[LDA] cubic SrTiO3 in Pm-3m: volume = 11.5 Å³ per atom [expt.: volume 11.85 Å³/atom (diffraction)]
[WC] YIn2N3 in P-3m1: volume = 13.3 Å³ per atom
[r2SCAN] TaSi3C2Ge2 in Pm, at 20 GPa: density of states within about 0.2 eV of the Fermi level = 0.222 states/eV per atom
[PBEsol] ordered In0.75Al0.25Sb in R3m, +3% biaxial strain in the (0001) plane: calculated band gap = 0.00 eV
[PET-OMAD-S (machine-learned potential)] Y2GeSiO7 in C2/m, -2% uniaxial strain along [100]: energy relative to the unstrained cell = 1.768 meV/atom, uniaxial stress, positive in tension = -2.074 GPa
[r2SCAN] WP in Fm-3m (remark: doubtful: it includes the strain energy of another functional's geometry): energy relative to the WC type structure = 854.3 meV/atom
[PBE+D3] MgGeSn2N4 in C2, +3% shear strain between [001] and [010]: mean electron mass = 0.49 electron masses
[PBE] ordered MgS0.875Se0.125 in P3m1, +0.5% uniaxial strain along [1-100]: mean transverse strain = -0.168 %
[PBE] MnAs in P63/mmc, on the lattice of MnSb: density of states within about 0.2 eV of the Fermi level = 0.505 states/eV per atom, mean Fermi velocity = 4.712 10⁵ m/s, spin polarisation near the Fermi level = 11.57 %, largest spin moment on one atom = 3.526 μB [expt.: unstrained MnAs (P63/mmc): ordered moment 3.3 μB (for Mn, 4 K, neutron diffraction)]
[r2SCAN] delafossite CuScO2 in R-3m: bulk modulus = 150 GPa
[PBE] KSn2 in Fd-3m: volume = 32.6 Å³ per atom
[PBE] PbRuO3 in R3m, on the lattice of PbZrO3: net moment = 0.39 μB per atom
[PBEsol] Ti3SnSe8, two-dimensional (2D) nanosheet, -2% biaxial strain in its plane: mean distance to the nearest neighbour = 2.549 Å, height between the outermost atoms = 3.190 Å, shortest distance from Ti to its first shell of neighbours = 2.535 Å, longest distance from Ti to its first shell of neighbours = 2.540 Å
[PBEsol] RuCoNi in P3m1 (remark: doubtful): net moment = 0.54 μB per atom
[CHGNet 0.3.0 (machine-learned potential)] TiWO5 in I4mm, at 3 GPa: volume = 17.2 Å³ per atom
[MS2] Li6NBr3 in C2/m (remark: doubtful: it includes the strain energy of another functional's geometry): energy of formation = -1.15 eV per atom